Computed values

GFN1-xTB (tight binding) gives C3 Ge3 Si5 Sn1 (space group P3m1, trigonal) a stiffness matrix element C33 of 215.9 GPa and a stiffness matrix element C44 of 27.41 GPa.

r2SCAN gives Cd1 K2 O6 Se2 (space group R-3m, rhombohedral) an average volume per atom of 16.2 A^3/atom. Experiment gives it a volume of 16.14 Å³/atom (298 K, diffraction).